hexagonal Mo5W3N8 in P-6m2, no. 187, at a pressure of 8 GPa by r2SCAN => D(E) averaged from about 0.4 eV below to about 0.4 eV above E_F 0.351 states/eV per atom
KNaMgF4 in I4mm by PBE+rVV10L => electron effective mass m* 0.57 m_0
tetragonal CaH2GeO4 in I-42d, no. 122, at a pressure of 3 GPa by r2SCAN => calculated band gap 5.1 eV
monoclinic Ti8Si5Ge3 in Pm, no. 6, -1% biaxial strain parallel to (001) by SCAN => D(E) averaged from about 0.4 eV below to about 0.4 eV above E_F 0.499 states/eV per atom
HfSSe, sheet by PBEsol => lowest Γ-point phonon frequency excluding acoustic modes (imaginary reported as negative) 109.8 cm⁻¹
cubic Na8SeS3 in Pm-3m, no. 221 by PBE => calculated band gap 2.3 eV
Na4Cr6TlO12 in P-1 by PBE+U => net magnetization 0.7 μ_B/atom
YHg in Pm-3m by PET-OMat-S (machine-learned potential) => longitudinal wave velocity of the polycrystalline aggregate 3.239 km/s, speed of sound (shear waves, polycrystal) 1.679 km/s, Debye temperature Θ_D from the average sound velocity 189.2 K
orthorhombic VTi2HfO8 in Pmmm, no. 47 by CHGNet 0.3.0 (machine-learned potential) => lowest Γ-point phonon frequency excluding acoustic modes (imaginary reported as negative) -254.7 cm⁻¹
tetragonal PbCs2BrI5 in I4mm, no. 107 by PET-OMAD-S (machine-learned potential) => single-crystal elastic constant C11 12.88 GPa, single-crystal elastic constant C12 14.43 GPa, single-crystal elastic constant C13 8.25 GPa, single-crystal elastic constant C33 13.79 GPa, single-crystal elastic constant C44 5.43 GPa
orthorhombic AlMg10As in Amm2, no. 38, +1.2% [010] uniaxial strain by PBEsol (remark: doubtful) => elastic strain energy 0.639 meV per atom
B8 FeO, +3% [11-20] uniaxial strain by PBE => D(E) averaged from about 0.2 eV below to about 0.2 eV above E_F 0.824 states/eV per atom, mean magnitude of the group velocity on the Fermi surface 1.901 10⁵ m/s, max. atomic spin moment m_s 3.194 μ_B, elastic strain energy 3.037 meV per atom, uniaxial stress σ (positive in tension) 3.397 GPa; vs measured: FeO (Fm-3m): ordered moment 4.03 μB (for Fe, for the composition Fe₀.₉₉O, at 8 K, by neutron diffraction, on a powder)
NiCu in Cmmm by vdW-DF-C09 (remark: doubtful) => D(E) averaged from about 0.2 eV below to about 0.2 eV above E_F 0.876 states/eV per atom
tetragonal Bi2Th in P4/nmm, no. 129 by PBEsol (remark: doubtful) => D(E) averaged from about 0.2 eV below to about 0.2 eV above E_F 0.414 states/eV per atom
orthorhombic Ir3PdGeSi in Pmma, no. 51, at a pressure of 12 GPa by r2SCAN => D(E) averaged from about 0.4 eV below to about 0.4 eV above E_F 0.491 states/eV per atom
trigonal Al2LuYO6 in P-3m1, no. 164, +1.2% [0001] uniaxial strain by MACE-MPA-0+D3(BJ) (machine-learned potential) => atomic volume 12 A^3/atom